| crystal | space group | system | functional | remark | result | lab value |
|---|---|---|---|---|---|---|
| hafnium oxysulfide | P4/nmm | - | r²SCAN+rVV10 | - | density 9.37 g cm⁻³; energy relative to competing phases 33 meV/atom; cohesive energy 7.03 eV per atom | - |
| Ca7Pb6La2Ge6Si3O34 | P-6 | - | DD-RSH-CAM with spin-orbit coupling | - | theoretical energy by which the lowest direct gap exceeds the band gap with the DD-RSH-CAM functional 0.00 eV | - |
| Hg4Tm3Dy | Im-3m | - | r²SCAN, with independent particles | - | imaginary refractive index k of the film at 193 nm 1.97; film refractive index at 193 nm 1.34; thickness for OD 3 at 193 nm 56 nm | - |
| Be3MgGeN4(0001) surface | P3m1 | - | r²SCAN | may be polar | E_surf 1.24 J m⁻² | - |
| zinc-blende Sn0.5Ge0.5 | - | - | r²SCAN+rVV10 | - | density 5.59 g cm⁻³; energy relative to competing phases 29 meV/atom; cohesive energy 3.73 eV per atom; total density of states (TDOS) at E_F 0.00 per eV per atom | - |
| IrSi2 | Cmce | - | rev-vdW-DF2 | - | volume 14.9 A^3/atom | - |
| GaInSe3 | P61 | - | TASK | - | theoretical E_g^dir − E_g (TASK) 0.08 eV | - |
| In2Cu2Pd5 | Cmcm | - | GGA-PBEsol | - | electron-phonon resistivity at 300 K along the direction of highest conductivity 3.48 micro-ohm cm; electrical resistivity anisotropy ratio (max/min) 1.40; phonon-limited electrical resistivity at 77 K from the Ziman formula 0.75 micro-ohm cm; temperature coefficient of the phonon-limited resistivity at 300 K 0.353 % per K; Drude scattering time τ at 300 K 33.6 fs; plasma frequency (PBEsol) 5.90 eV | - |
| HgAgLa2CsTe5 | P21/c | - | r²SCAN | - | bulk modulus B 24 GPa | - |
| BaSr3Mn4O12 | P-6m2 | - | r²SCAN+U | - | rigidity modulus 79 GPa; Young's modulus 199 GPa | - |
| polonium dioxide | Pbca | - | r²SCAN | - | density 8.83 g cm⁻³; energy relative to competing phases -141 meV/atom; cohesive energy 3.71 eV per atom | PoO2 (Fm-3m): density = 8.96 g/cm³ |
| Pd4CuO5 | Ama2 | - | r²SCAN+U | - | magnetic moment 0.00 Bohr magnetons per atom | - |
| GaAuO2 | P63/mmc | - | r²SCAN | - | magnetic moment 0.00 Bohr magnetons per atom | - |
| NiV4B4(1 2 1) surface | Immm | NM calculation | GGA-PBEsol | - | E_vac − E_F 4.65 eV | - |
| TaKO2 | P63/mmc | - | HSE | - | theoretical E_g (direct) 1.96 eV; theoretical fundamental gap including spin–orbit effects 1.96 eV | - |
| Al2Mg3Si3O12 | Ia-3d | - | r²SCAN | - | volume 9.4 A^3/atom | volume = 9.36 Å³/atom (100 K, diffraction) |
| gadolinium titanium tantalate | Pna21 | temperature: 300 | Boltzmann equation in r²SCAN+U | - | mean relative phonon linewidth at 300 K (r2SCAN+U) 2.0 %; off-diagonal share of the phonon thermal conductivity at 300 K in an r2SCAN+U BTE calculation 10.60 % | - |
| V2TiO6 | C2/m | - | HSE06, on the structure from r²SCAN+U, of the electrons alone, at long wavelengths | - | linear birefringence 0.116; refraction index 2.311 | - |
| zircon-type yttrium arsenate | - | wavelength: 193, thickness: 1000, diameter: 30, bias: 2, gap: HSE06, bands: semilocal | HSE06, with r²SCAN's spin-orbit correction | - | theoretical photodiode band gap 6.11 eV | - |
| InAgSr2P2H2 | P21/m | - | r²SCAN | - | E_f -0.65 eV per atom | - |
| Bi4Pd | P4/mmm | - | r²SCAN+rVV10 | - | magnetic moment 0.00 Bohr magnetons per atom | - |
| Ag3CuMg4Sb4 | I-4m2 | - | r²SCANh | - | theoretical VBM–CBM gap 0.43 eV | - |
| ErFeC | P42/mmc | (102) surface | r²SCAN | - | E_vac − E_F 3.50 eV | - |
| disilicon carbide | P42/ncm | temperature: 300 | r²SCAN | - | phonon thermal conductivity along the c axis at 300 K from r2SCAN Boltzmann transport calculations 142.66 W m-1 K-1 | - |